[SevenNet-l3i5 (machine-learned potential)] Cu2InScO4 (space group P-3m1), on the lattice of Cu2InAlO4 (remark: without LO-TO splitting): ω_max(Γ) = 792 cm⁻¹
[PET-MAD-S 1.6 (machine-learned potential)] ordered AgBiSe1.5S0.5 (space group Imm2) (remark: without LO-TO splitting): ω_max(Γ) = 189 cm⁻¹
[r²SCAN] Co3MoRu3Ti (space group P4mm), under 2 GPa pressure: lattice parameter along the a axis = 3.691 Å, c-axis lattice parameter = 7.394 Å, ρ = 10.28 g/cm^3, avg. NN distance rNN = 2.549 Å, shortest bond length from Co to its first coordination sphere = 2.503 Å, longest Co bond length in the first coordination shell = 2.610 Å
[GGA-PBEsol] Sn (space group P63/mmc): average volume per atom = 34.6 Å³ per atom [measured: Sn (I41/amd): volume 27.05 Å³/atom (diffraction)]
[LDA] MgPbSSe (space group P-6m2): calculated minimum direct band gap = 1.482 eV
[PBE+D3(BJ)] ordered In0.75Ga0.25Se0.5S0.5 (space group P3m1), under biaxial strain of -3% in the (0001) plane: strain component in the direction normal to (0001) = 1.743 %
[HSE] BGaN3Y (space group P3m1): calculated band-gap energy = 2.26 eV
[PET-MAD-S 1.6 (machine-learned potential)] O6SnSr2Ti (space group I4/m), under biaxial strain of +1% in the (001) plane: elastic strain energy = 2.321 meV per atom, average of the two in-plane principal stresses (tension taken as positive) = 2.920 GPa
[GGA-PBEsol] GaLuO3 (space group P63/mmc), under biaxial strain of +1% in the (0001) plane, other dimensions fixed: elastic strain energy = 2.644 meV per atom, average of the two in-plane principal stresses (tension taken as positive) = 3.926 GPa
[HSE06@PBE] ZnSnO3 (space group C2/m), +4.5% uniaxial strain along [001], other dimensions held: calculated minimum direct band gap = 2.277 eV [measured: unstrained ZnSnO3 (R-3): band gap 3.7 eV (powder, optical absorption)]
[HSE06@PBE] ordered K0.5Li0.5NbO3 (space group R32), under 4 GPa pressure: calculated minimum direct band gap = 3.924 eV
[GGA-PBEsol] Al3Ga3InN7 (space group Cm): average volume per atom = 11.5 Å³ per atom
[GGA-PBEsol] Mg3CdZn2O6 (space group Cm), -1% biaxial strain in the (001) plane (remark: doubtful): direction-averaged hole mass mh (harmonic mean) = 0.971 m_e
[WC] N5NbTi3Zr (space group I4mm): D(E) averaged from about 0.2 eV below to about 0.2 eV above EF = 0.381 states/eV per atom
[LDA] Ba2TiNbSe6 (space group P-3m1): average volume per atom = 24.5 Å³ per atom
[GGA-PBEsol] CdHgTe2 (space group P3m1), +1% uniaxial strain along [11-20]: min. optical phonon freq. at Γ (imag. as negative) = 22.37 cm⁻¹